First-principles data

In experiments on SnO (P4/nmm), the volume is 17.46 Å³/atom (diffraction). With rev-vdW-DF2, we obtain for SnO in Cmce a volume per atom of 18.0 Å³ per atom.
When unstrained NbO2 (I41/a) is measured, the volume is 11.72 Å³/atom (diffraction). With PBE, we obtain for monoclinic NbO2 in C2/m, no. 12 ((001)-plane biaxial strain: +0.75%) a volume per atom of 13.9 Å³ per atom.